1. orthorhombic CsRbLi2Br3Cl in Amm2, #38: r2SCAN (remark: doubtful) harmonic mean of the directional hole effective masses 1.827 m₀
2. RbK2InCl4 in P2/m, +0.75% biaxial strain in the (001) plane: PBEsol cell volume per atom 32 Å3/atom
3. tetragonal MoZn2Ga in P4/mmm, #123: SCAN (remark: doubtful: it includes the strain energy of another functional's geometry) E_form -0.1 eV per atom
4. cubic Hf3ZrO in Pm-3m, #221: PBEsol mean density of states in a window of roughly ±0.2 eV centred on EF 0.678 states/eV per atom, Hill-averaged shear modulus GH 79.10 GPa, modulus of elasticity (Hill average) 200.9 GPa, c11 225.9 GPa, c12 105.6 GPa, c44 94.98 GPa
5. CoAg2SnSe4 in I-4: TASK (remark: not the ground state) largest local spin magnetic moment μ_spin 2.363 μB
6. tetragonal Mg2PbSiBi4 in I-4, #82: r2SCAN+SOC cell volume per atom 36 Å3/atom
7. monoclinic BaCuBSe3 in C2/m, #12, P = 6 GPa: LDA computed minimum direct band gap 0.498 eV
8. HgZnTe2 in I-42d, at 1.5 GPa: N12 (remark: without LO-TO splitting) ω_max(Γ) 190 1/cm
9. rhombohedral CdHg3ZnS5 in R3m, #160: r2SCAN calculated density 6.357 g/cc, average nearest-neighbor distance 2.486 Å, a-axis length 4.097 Å, unit-cell edge length c 50.66 Å, average distance from the S site to its 4 nearest neighbors 2.519 Å
10. cubic MgYPd4 in F-43m, #216: HSE06 computed band gap 0.0 eV
11. trigonal BaGa2Si2 in P-3m1, #164: PET-OMat-S (machine-learned potential) (remark: without LO-TO splitting) ω_max(Γ) 262 1/cm
12. rhombohedral barium hexafluoroiridate(IV) (BaIrF6) in R-3m, #166: optPBE-vdW cell volume per atom 15 Å3/atom [experiment: BaIrF6 (R-3): volume = 14.38 Å³/atom (293 K, diffraction)]
13. rhombohedral As2Sb2S3Se3 in R3m, #160: DD-RSH-CAM computed minimum direct band gap 0.682 eV
14. RbScHgBr6 in P312: TM cell volume per atom 36 Å3/atom
15. trigonal WMoSSe3 in P3m1, #156: PBEsol (remark: doubtful: it includes the strain energy of another functional's geometry) E_form -0.7 eV per atom
16. tetragonal Cd2SeTe in P-4m2, #115: MS-PBEl cell volume per atom 32 Å3/atom
17. hexagonal quicklime (CaO) in P6_3/mmc, #194, under biaxial strain of +0.75% in the (0001) plane: r2SCAN+D4 cell volume per atom 14 Å3/atom [experiment: unstrained CaO (Fm-3m): volume = 13.92 Å³/atom (298 K, diffraction)]
18. SnTiO3 in P21/m: HSE06 computed band gap 3.2 eV [experiment: SnTiO3 (R-3): band gap = 1.82 eV (powder, diffuse reflectance)]
19. tetragonal Ti2Ta2N3 in I4/mmm, #139: r2SCAN+SOC mean density of states in a window of roughly ±0.2 eV centred on EF 0.475 states/eV per atom
20. CdZnTe2 in P-4m2: HISS computed minimum direct band gap 2.146 eV
21. Li3MoO3F3 in R3, +2% biaxial strain in the (0001) plane, other dimensions held: r2SCAN ε(0) 11
22. tetragonal AuCu2Zn in I4/mmm, #139: PET-OMAD-S (machine-learned potential) cell volume per atom 13 Å3/atom
23. trigonal Pt9MgAl2 in P-3m1, #164, at the lattice parameters of Pt9Al2Ga: PBEsol mean density of states in a window of roughly ±0.4 eV centred on EF 0.625 states/eV per atom
24. tetragonal SrCdBiF in P4/nmm, #129, under uniaxial strain of -1% in the [110] direction: vdW-DF2 computed minimum direct band gap 0.328 eV